[PBEsol] AgYMg2 (space group Cmcm, orthorhombic): density of states within about 0.4 eV of the Fermi level = 0.628 states/eV per atom
[r2SCAN+SOC] WRu3 (space group I4/mmm): volume = 14 Å³/atom
[r2SCAN] Sr2Bi3 (space group Pnna): density of states within about 0.4 eV of the Fermi level = 0.310 states/eV per atom
[r2SCAN] AlGa4As5 (space group I-4, tetragonal), Sn_Al defect, 1 out of 4: lattice constant a = 9.028 Å, lattice constant c = 5.712 Å, mean distance from the doped site to its 4 nearest neighbours = 2.625 Å, change in volume per atom = 2.279 %
[rVV10] H2Cd2O3 (space group P-3m1, trigonal), isolated sheet, 1 monolayer: ionization energy = 4.1 eV
[r2SCAN] AgBC4N4 (space group P-43m), Pd substituting for Ag, 1 in 4: mean distance from the doped site to its 4 nearest neighbours = 2.127 Å, change in volume per atom = -5.097 %
[HSE06] TlIn4I5 (space group Immm), (100) surface, 4.8 Å film: ionization energy = 5.7 eV
[r2SCAN] Rh3W (space group P63/mmc, hexagonal), Ni_W defect, 1 out of 6: density of states within about 0.4 eV of the Fermi level = 0.803 states/eV per atom, spin polarisation near the Fermi level = -1.96 %, net spin moment of the cell = 2.099 μB, largest spin moment on one atom = 1.083 μB
[PBEsol] Zn4Ge4TeSe3 (space group P3m1, trigonal): density of states within about 0.4 eV of the Fermi level = 0.348 states/eV per atom, highest zone-centre vibration of the computed cell = 177.1 cm⁻¹
[GLLB-SC] HgSnSe2 (space group R3m, rhombohedral): computed band gap = 1.0 eV
[r2SCAN] Ru3TaTi2 (010) surface (space group Cmmm, orthorhombic), 6.5 Å thick: mean distance to the nearest neighbour = 2.641 Å, distance between the film's outermost nuclei = 4.481 Å, shortest distance between two atoms = 2.591 Å
[HSE06] CuPd2Fe (100) surface (space group I4/mmm, tetragonal), 9.7 Å thick (remark: doubtful: the cells may be in different spin or electronic states, so their differences needn't come from the stated change): density of states within about 0.2 eV of the Fermi level = 0.200 states/eV per atom, spin polarisation near the Fermi level = -15.49 %, largest spin moment on one atom = 3.751 μB
[HSE06] In3AlN4 (space group Pmm2), Sn substituting for In (site 2 of 2), 1 in 12: computed widest gap near the Fermi level = 1.079 eV, computed gap between filled and empty levels = 0.000 eV
[mBEEF] Fe2Ti3Zr6Hf3Se4 (space group P31m, trigonal): computed band gap = 0.0 eV
[DD-RSH-CAM] GaPSe4 (space group P-42c), S substituting for Se, 1 in 32: computed widest gap near the Fermi level = 2.768 eV, computed gap between filled and empty levels = 2.768 eV
[HSE06] Rb2NiF4 (space group I4/mmm), neutral Ni vacancy, 28-atom cell: net spin moment of the cell = 0.000 μB, largest spin moment on one atom = 1.732 μB
[HSE06] CuAg3 (space group P4/nmm, tetragonal), Cd_Ag defect (site 3 of 3), 1 out of 24: substitution energy = -0.3 eV
[PBEsol] Mo4BSi (110) surface (space group P4/mcc, tetragonal), 8.1 Å thick: work function = 4.2 eV
[r2SCAN+rVV10] TiMoSe4, sheet: density of states within about 0.4 eV of the Fermi level = 0.542 states/eV per atom
[HLE17] C3NH5Br (space group P-1, triclinic), isolated sheet, 1 monolayer: electron affinity = 4.2 eV
[r2SCAN] CoRuSc2 (space group Fm-3m, cubic): lattice constant a = 6.298 Å
[HSE06] Sn2Au2Sb (010) surface (space group Cmc21, orthorhombic), 18.8 Å thick: density of states within about 0.2 eV of the Fermi level = 0.375 states/eV per atom
[MACE-MPA-0 (machine-learned potential)] IrK2Br6 (111) surface (space group Fm-3m, cubic), 11.7 Å thick: surface energy = 0.0 J/m2
[optB86b-vdW] Zn6S2SeTe3 (space group Cm, monoclinic), neutral S_i defect, supercell size: 36 atoms: computed widest gap near the Fermi level = 0.858 eV, computed gap between filled and empty levels = 0.858 eV
[PBEsol] Bi2Ca2Sr2S (100) surface (space group I4/mmm, tetragonal), 7.8 Å thick: work function = 3.2 eV
[r2SCAN] PdPtSi4 (11-20) surface (space group R-3m, rhombohedral), 8.2 Å thick: mean distance to the nearest neighbour = 2.461 Å, distance between the film's outermost nuclei = 6.202 Å, shortest distance between two atoms = 2.395 Å
[r2SCAN] Sn3Y10As3 (space group P-62m, hexagonal), neutral O_i defect, supercell size: 32 atoms: density of states within about 0.4 eV of the Fermi level = 0.631 states/eV per atom
[PBEsol] Hg4CdTe5 (space group Imm2, orthorhombic) (remark: without LO-TO splitting): top optical phonon = 147 cm-1; vs lab value: Hg0.8Cd0.2Te (alloy, F-43m): highest zone-centre phonon = 152 cm⁻¹ (film, 300 K, far-infrared reflectivity)
[HSE06+D3(BJ)] Bi3Sb3Se2Te7 (space group P3m1, trigonal): computed widest gap near the Fermi level = 0.507 eV, computed gap between filled and empty levels = 0.507 eV
[HISS] TaGdNaKO5 (100) surface (space group P4/nmm, tetragonal), 11.3 Å thick: computed band gap = 4.7 eV
[PBEsol] GaN, Co_Ga defect, 1 out of 18: substitution energy = 3.2 eV
[PBEsol] Pt6Mg2B (space group Fm-3m, cubic), Ag_Mg defect, 1 out of 8: density of states within about 0.4 eV of the Fermi level = 0.530 states/eV per atom